trigonal W4S3Se5 (space group No. 156), +2% biaxial strain in the (0001) plane by GFN1-xTB (tight binding) => computed minimum direct energy gap 1.298 eV
rhombohedral YSc2In2N5 (space group No. 166) by mBJ => computed minimum direct energy gap 2.706 eV
monoclinic CSi3O8 (space group No. 5) by MS2 => computed minimum direct energy gap 6.380 eV
tetragonal Zn2SSe (space group No. 115), +1.2% uniaxial strain along [001] by GW (G₀W₀@PBE) => computed minimum direct energy gap 2.392 eV
tetragonal Pb3ZrTi2O9 (space group No. 99) by LDA+U => computed minimum direct energy gap 2.087 eV
cubic NaScHfTiO6 (space group No. 216) by hybrid DFT (HSE06) => computed minimum direct energy gap 2.448 eV
AlTaO4 (space group Cmmm) by WC => computed minimum direct energy gap 1.772 eV
rhombohedral AlInN2 (space group No. 166), +1.5% uniaxial strain along [0001] by HSE06@PBE => computed minimum direct energy gap 3.533 eV; vs lab value: Al0.5In0.5N (alloy, wurtzite, P63mc): optical gap 2.56 eV (film, sputtered on sapphire, degenerate n-type 10^20-10^21 cm-3, Burstein-Moss shifted)
trigonal ZrGeSn2S4Se4 (space group No. 156), on the lattice of HfZrSn2S4Se4 by rev-vdW-DF2 (remark: doubtful: the gap is so narrow that the bands may be crossed or inverted) => computed minimum direct energy gap 0.356 eV
HfZrS4, two-dimensional structure, +3.6% uniaxial strain along a shortest lattice vector by HSE06@PBE => computed minimum direct energy gap 2.336 eV
cubic ZnS by revPBE+D3(BJ) => computed minimum direct energy gap 2.322 eV; vs lab value: band gap 3.7 eV (sphalerite, 0 K)
CdSnMgO3 (space group P4mm), at 6 GPa by GW (G₀W₀@PBE) => computed minimum direct energy gap 2.046 eV
tetragonal BaCaHf2O6 (space group No. 123) by DFT (LDA) => computed minimum direct energy gap 3.773 eV
baddeleyite-type TaNO, -0.75% uniaxial strain along [100] by DFT (LDA) => computed minimum direct energy gap 1.975 eV; vs lab value: unstrained TaNO (P21/c): smallest direct gap 2.67 eV (powder, optical)
tetragonal LiBeAs (space group No. 129) by GW (G₀W₀@PBE) => computed minimum direct energy gap 2.061 eV
trigonal In3Al5N8 (space group No. 156) by DFT (LDA) => computed minimum direct energy gap 0.583 eV
tetragonal AlBN2 (space group No. 115) by GW (G₀W₀@PBE) => computed minimum direct energy gap 4.524 eV
cubic Ba2LaTaO6 (space group No. 225) by GW (G₀W₀@PBE) => computed minimum direct energy gap 4.850 eV
cubic K4Br3Cl (space group No. 229) by WC => computed minimum direct energy gap 4.208 eV
orthorhombic HfZr3O8 (space group No. 25), +1.5% biaxial strain in the (010) plane by DFT (r2SCAN) => computed minimum direct energy gap 4.759 eV
orthorhombic Na2YTe2F (space group No. 65) by DFT (r2SCAN) => computed minimum direct energy gap 1.674 eV
MgHg3Sn2Se8 (space group C2) by AM05 => computed minimum direct energy gap 0.398 eV
tetragonal Ba2CoSi2O7 (space group No. 113), spins alternating (100) planes by r2SCAN0 => computed minimum direct energy gap 5.708 eV, max. atomic spin moment m_s 2.741 μB
Mo2Te3S, two-dimensional structure by hybrid DFT (HSE06) => computed minimum direct energy gap 1.667 eV
Bi5SbSe4Te5 (space group Cm), -1.2% biaxial strain in the (001) plane by HSE06@PBE => computed minimum direct energy gap 0.434 eV
ScAl3N4 (space group Pm-3m), at 12 GPa by PBE0 => computed minimum direct energy gap 4.085 eV
hexagonal LiGaO2 (space group No. 194) by DFT (LDA) => computed minimum direct energy gap 2.711 eV; vs lab value: LiGaO2 (orthorhombic, Pna21): band gap 5.6 eV
trigonal K2PdC2 (space group No. 164) by GW (G₀W₀@PBE) => computed minimum direct energy gap 2.142 eV; vs lab value: smallest direct gap 2.55 eV (powder, diffuse reflectance)
orthorhombic AgInSTe (space group No. 24) by HSE06@PBE => computed minimum direct energy gap 0.991 eV
trigonal B2NP (space group No. 156), +1% biaxial strain in the (11-20) plane by DFT-PBE => computed minimum direct energy gap 0.759 eV
ZrSn2S5Se (space group P3m1) by PBE0@PBE => computed minimum direct energy gap 2.846 eV
monoclinic Ag2BiO3 (space group No. 7), +2.25% shear strain between [100] and [010] by HSE03 => computed minimum direct energy gap 1.435 eV; vs lab value: unstrained Ag2BiO3 (orthorhombic Pnn2): band gap 1.25 eV (ceramic, spectroscopic ellipsometry)